* BeIn2Se4 in I-42m: r2SCAN+rVV10 electron effective mass m* 0.17 m₀
* NaMnAsO₄ in Pnma, No. 62: r2SCAN+U V/N 12.8 Å3/atom [experimental value: volume = 12.76 Å³/atom (diffraction)]